DFT results

- palladium in No. 225: DFT-PBE elastic stiffness coefficient c44 63.71 GPa, Poisson's ratio from the Hill-averaged bulk and shear moduli 0.382, polycrystalline longitudinal sound velocity 4.425 km s⁻¹, transverse acoustic velocity vT in polycrystalline form 1.937 km s⁻¹, θD^el 262.2 K; vs observed: C44 = 71.7 GPa (fcc, 298 K), Poisson's ratio = 0.39 (fcc), longitudinal speed of sound = 4540 m/s (fcc, 293 K), transverse speed of sound = 1900 m/s (fcc), Debye temperature = 275 K (fcc, 298 K, calorimetric)
- TiNb3Si2C6 in No. 156: PET-OMAD-S (machine-learned potential) elastic stiffness coefficient c44 41.52 GPa, Poisson's ratio from the Hill-averaged bulk and shear moduli 0.346, polycrystalline longitudinal sound velocity 7.471 km s⁻¹, transverse acoustic velocity vT in polycrystalline form 3.621 km s⁻¹, θD^el 520.2 K
- CGeSi14 in P-42m: GFN1-xTB (tight binding) elastic stiffness coefficient c44 60.88 GPa, Poisson's ratio from the Hill-averaged bulk and shear moduli 0.277, estimated Vickers hardness (empirical correlation) 7.464 GPa, polycrystalline longitudinal sound velocity 8.135 km s⁻¹, transverse acoustic velocity vT in polycrystalline form 4.518 km s⁻¹, θD^el 547.6 K
- ordered In0.5Al0.5As0.5Sb0.5 in No. 160, same cell size and shape as InGaAsSb: DFT (LDA) elastic stiffness coefficient c44 25.70 GPa, Poisson's ratio from the Hill-averaged bulk and shear moduli 0.284, polycrystalline longitudinal sound velocity 4.428 km s⁻¹, transverse acoustic velocity vT in polycrystalline form 2.434 km s⁻¹, θD^el 266.9 K
- TiMo3 in No. 166: EAM (force field) elastic stiffness coefficient c44 98.60 GPa, Poisson's ratio from the Hill-averaged bulk and shear moduli 0.295, polycrystalline longitudinal sound velocity 6.324 km s⁻¹, transverse acoustic velocity vT in polycrystalline form 3.412 km s⁻¹, θD^el 450.0 K
- Ca2CoVO6 in No. 123: SevenNet-0 (machine-learned potential) elastic stiffness coefficient c44 60.59 GPa
- ordered Ta0.5Nb0.5C in No. 164: PET-OMAD-S (machine-learned potential) elastic stiffness coefficient c44 155.1 GPa, Poisson's ratio from the Hill-averaged bulk and shear moduli 0.261, polycrystalline longitudinal sound velocity 6.815 km s⁻¹, transverse acoustic velocity vT in polycrystalline form 3.877 km s⁻¹, θD^el 570.3 K
- Pb2NBr in No. 166: PET-MAD-S 1.6 (machine-learned potential) elastic stiffness coefficient c44 29.29 GPa, Poisson's ratio from the Hill-averaged bulk and shear moduli 0.334, polycrystalline longitudinal sound velocity 3.085 km s⁻¹, transverse acoustic velocity vT in polycrystalline form 1.540 km s⁻¹, θD^el 178.2 K
- scandium monoselenide in No. 225, same cell size and shape as ScS: DFT (LDA) elastic stiffness coefficient c44 30.90 GPa
- CdHg2STe2 in No. 156: Stillinger-Weber (force field) elastic stiffness coefficient c44 16.72 GPa, Poisson's ratio from the Hill-averaged bulk and shear moduli 0.331, polycrystalline longitudinal sound velocity 3.179 km s⁻¹, transverse acoustic velocity vT in polycrystalline form 1.597 km s⁻¹, θD^el 170.6 K
- TiNiGe half-Heusler: PW91 elastic stiffness coefficient c44 91.25 GPa, Poisson's ratio from the Hill-averaged bulk and shear moduli 0.264, polycrystalline longitudinal sound velocity 6.235 km s⁻¹, transverse acoustic velocity vT in polycrystalline form 3.529 km s⁻¹, θD^el 471.7 K
- zirconium silicon selenide in No. 129: MACE-MPA-0 (machine-learned potential) elastic stiffness coefficient c44 84.93 GPa, Poisson's ratio from the Hill-averaged bulk and shear moduli 0.169, polycrystalline longitudinal sound velocity 5.860 km s⁻¹, transverse acoustic velocity vT in polycrystalline form 3.700 km s⁻¹, θD^el 457.7 K
- ordered Mg0.25Cd0.5Zn0.25O in No. 156: MACE-MPA-0+D3(BJ) (machine-learned potential) elastic stiffness coefficient c44 15.31 GPa
- MnPt2Ni9 in No. 123: PET-OMat-S (machine-learned potential) elastic stiffness coefficient c44 117.4 GPa
- CsCl-type AgZn: DFT-r2SCAN elastic stiffness coefficient c44 62.28 GPa, Poisson's ratio from the Hill-averaged bulk and shear moduli 0.386; vs observed: C44 = 54.8 GPa (ultrasonic pulse-echo data of Matsuo 1980)
- Cu2GaInO4 in P-3m1: MACE-MPA-0 (machine-learned potential) elastic stiffness coefficient c44 27.30 GPa, Poisson's ratio from the Hill-averaged bulk and shear moduli 0.347, polycrystalline longitudinal sound velocity 5.579 km s⁻¹, transverse acoustic velocity vT in polycrystalline form 2.697 km s⁻¹, θD^el 384.4 K
- ordered Ga0.5Al1.5Se3 in No. 148: SevenNet-l3i5 (machine-learned potential) elastic stiffness coefficient c44 14.09 GPa, Poisson's ratio from the Hill-averaged bulk and shear moduli 0.313, polycrystalline longitudinal sound velocity 4.155 km s⁻¹, transverse acoustic velocity vT in polycrystalline form 2.167 km s⁻¹, θD^el 256.9 K
- RuIr3O8 in No. 148: DFT-PBE elastic stiffness coefficient c44 140.7 GPa
- TiCoAl2 in No. 156: SevenNet-l3i5 (machine-learned potential) (remark: doubtful: it relaxed to a cell whose proportions differ from the given one's by over 8%) elastic stiffness coefficient c44 48.49 GPa, Poisson's ratio from the Hill-averaged bulk and shear moduli 0.376, polycrystalline longitudinal sound velocity 6.118 km s⁻¹, transverse acoustic velocity vT in polycrystalline form 2.728 km s⁻¹, θD^el 372.2 K
- ordered Hf0.6Zr0.4S2 in No. 164: MACE-MPA-0+D3(BJ) (machine-learned potential) elastic stiffness coefficient c44 7.29 GPa
- w-indium nitride: DFT-PBEsol elastic stiffness coefficient c44 47.91 GPa, Poisson's ratio from the Hill-averaged bulk and shear moduli 0.324, estimated Vickers hardness (empirical correlation) 8.151 GPa, polycrystalline longitudinal sound velocity 5.482 km s⁻¹, transverse acoustic velocity vT in polycrystalline form 2.795 km s⁻¹, θD^el 374.1 K; vs observed: Vickers hardness = 11.2 GPa, Debye temperature = 660 K (298 K); InN (P63mc): C44 = 55 GPa (film, grazing-incidence inelastic x-ray scattering)
- CoIn3 in No. 194: DFT-PBEsol elastic stiffness coefficient c44 3.91 GPa, Poisson's ratio from the Hill-averaged bulk and shear moduli 0.448
- rutile (titanium dioxide): PET-OMat-S (machine-learned potential) elastic stiffness coefficient c44 116.6 GPa, Poisson's ratio from the Hill-averaged bulk and shear moduli 0.275; vs observed: C44 = 124.4 GPa (rutile, single crystal, 298 K, adiabatic), Poisson's ratio = 0.278 (rutile, single crystal, 298 K, Hill average from single-crystal constants, ultrasonic pulse)
- MoCu in No. 166: EAM (force field) elastic stiffness coefficient c44 25.48 GPa, Poisson's ratio from the Hill-averaged bulk and shear moduli 0.389, polycrystalline longitudinal sound velocity 3.937 km s⁻¹, transverse acoustic velocity vT in polycrystalline form 1.680 km s⁻¹, θD^el 228.0 K